Simulation summary

When Sr<sub>3</sub>Mg<sub>5</sub>AlSb<sub>6</sub> (space group #157) (pair arrangement: intermediate) is calculated with PBEsol, the lattice parameter along the a axis is 8.164 Å, the c is 15.23 Å and the d<sub>min</sub>(Al–Al) is 4.714 Å.

When the point defect P<sub>Ge</sub> in ordered Si<sub>0.5</sub>Ge<sub>0.25</sub>Sn<sub>0.25</sub> (space group #115) (1-in-8 doping, with +2.4% equibiaxial strain parallel to (001)) is calculated with LDA, the lattice parameter along the a axis is 4.144 Å, the c is 5.575 Å, the ⟨d<sub>NN</sub>⟩ (dopant site, 4-fold coordination) is 2.376 Å and the change in cell volume per atom is -0.970 %.

We ran PBEsol on the ordered CdBeS<sub>1.5</sub>Te<sub>0.5</sub>(11-20) surface (space group #156) (9.8 Å slab) and found that its EA is 3.8 eV.

When the point defect V<sub>Ta</sub><sup>0</sup> (site 4 of 4) in TaSSe (space group #156) (36-atom simulation cell) is calculated with PBE+D3(BJ), the density of states within about 0.4 eV of the Fermi energy is 0.558 states/eV per atom.

When the point defect Pb<sub>Bi</sub> (4-fold site) in Pt<sub>2</sub>Bi<sub>3</sub> (space group #194) (4.17% Pb doping) is calculated with PBEsol, the density of states within about 0.4 eV of the Fermi energy is 0.500 states/eV per atom.

When a 2D form of WSSe (space group #164) (layer count 1) is calculated with PBE (remark: doubtful), the EA is 4.0 eV.

When the MoP<sub>2</sub>(010) surface (space group #36) (11.2 Å slab) is calculated with PBE, the density of states within about 0.2 eV of the Fermi energy is 0.247 states/eV per atom.

When TiBr3Cl (space group C2) is calculated with LDA, the hole eff. mass (directional harmonic avg.) is 0.847 m0.

We ran PBEsol on the (110) surface of chalcopyrite ZnGeAs2 (space group I-42d) (4.1 Å film) and found that its surface energy σ is 0.6 J/m².

When ilmenite NaSbO<sub>3</sub> is calculated with PBE, the ρ is 4.703 g/cm^3, the average distance from each atom to its closest neighbor is 2.081 Å, the lattice parameter along the a axis is 5.385 Å, the c is 16.26 Å and the mean Sb–neighbor distance (3 nearest neighbors) is 2.015 Å. Measurements on NaSbO3 (R-3) find a density of 4.8 g/cm³ (powder, commercial grade, about 95% pure) and a = 5.301, c = 15.932 Å (brizziite).

We ran PBEsol on ordered AlAs<sub>0.5</sub>Sb<sub>0.5</sub> (space group #115) and found that its lattice parameter along the a axis is 4.182 Å and its c is 5.922 Å.

We ran r2SCAN on SnGeCSi<sub>5</sub> (space group #38) and found that its computed electronic band gap is 0.0 eV.

When α-Si<sub>3</sub>N<sub>4</sub> is calculated with LDA, the E<sub>form</sub> is -1.5 eV/atom. Experiment gives it a formation enthalpy of -828.9 kJ/mol (α).

We ran PBEsol on LiInO<sub>2</sub> (space group #166) and found that its mean high-frequency relative permittivity is 4.153, its directionally averaged long-wavelength refractive index is 2.038 and its birefringence Δn (n<sub>e</sub> − n<sub>o</sub>) is -0.180.

We ran PBEsol on the Ni<sub>3</sub>Au<sub>2</sub>(10-11) surface (space group #166) (7.0 Å slab) and found that its surface energy σ is 1.5 J/m².

We ran PBE on RuIr (space group #59) and found that its volume per atom is 14 Å³/atom.

When the (11-20) surface of ZrBeSi (space group P63/mmc) (3.7 Å film) is calculated with WC (remark: doubtful: it includes the strain energy of another functional's geometry), the surface energy σ is 2.4 J/m².

When the (100) facet of CeCo2Si2 (space group I4/mmm, no. 139) (d_slab = 7.8 Å) is calculated with r2SCAN+rVV10 (remark: doubtful), the density of states within about 0.2 eV of the Fermi energy is 0.970 states/eV per atom.

When the ordered PbS<sub>0.2</sub>Se<sub>0.4</sub>Te<sub>0.4</sub>(11-20) surface (space group #160) (6.6 Å slab) is calculated with PBE0, the EA is 3.5 eV.

When Te substituting for P in TiAgZn3P4 (space group P-43m) (1 in 16) is calculated with PBE, the ΔE<sub>sub</sub> is -0.8 eV.

We ran TPSS on the BeCdSSe(11-20) surface (space group #160) (7.7 Å slab) and found that its ionization potential (IP) is 6.1 eV.

We ran r2SCAN on the HfNb<sub>2</sub>VC<sub>4</sub>(11-20) surface (space group #160) (6.3 Å slab) and found that its density of states within about 0.2 eV of the Fermi energy is 0.416 states/eV per atom.

We ran LDA on the (110) surface of FeAl (space group Pm-3m) (6.2 Å film) (remark: doubtful: it includes the strain energy of another functional's geometry) and found that its surface energy σ is 2.6 J/m².

When the Pd(001) surface (5.9 Å slab) is calculated with PBEsol, the computed electronic band gap is 0.0 eV. Experimentally, bulk Pd (Fm-3m) has a band gap of 0 eV (a metal, no gap).

When the ordered In<sub>0.8</sub>Al<sub>0.2</sub>P(100) surface (space group #82) (13.9 Å slab) is calculated with PBE, the computed electronic band gap is 1.0 eV. In the lab, In0.8Al0.2P (P63mc) shows a band gap of 1.8 eV (nanostructure, 300 K, broad cathodoluminescence peak assigned to the shell).

We ran MACE-MPA-0 (machine-learned potential) on YTaMo<sub>4</sub> (space group #216) and found that its bulk modulus is 171 GPa.

When NaCl-type LaSe is calculated with vdW-DF2, the density of states within about 0.4 eV of the Fermi energy is 0.658 states/eV per atom.

When a (0001)-oriented film of Y<sub>2</sub>O<sub>3</sub> (approximately 10 Å thick, with Sc on the outermost Y sites) is calculated with PBEsol, the ionization potential (IP) is 5.0 eV.

We ran LDA on the point defect Mo<sub>Li</sub><sup>0</sup> (site 5 of 6) in Li<sub>6</sub>GeMoO<sub>8</sub> (space group #3) (32-atom simulation cell) and found that its total magnetic moment per cell is 0.907 μB and its largest on-site spin moment is 0.614 μB.

When ordered TlGaSeTe<sub>0.5</sub>S<sub>0.5</sub> (space group #42) is calculated with PBE, the highest phonon frequency at q = 0 for the cell used in the calculation is 304.5 cm^-1.

When ordered Ta<sub>0.5</sub>Nb<sub>0.5</sub>As (space group #44) is calculated with PBEsol, the bulk modulus is 185 GPa.

When Bi<sub>2</sub>NbVO<sub>8</sub> (space group #119) is calculated with PBEsol, the E<sub>form</sub> is -2.1 eV/atom.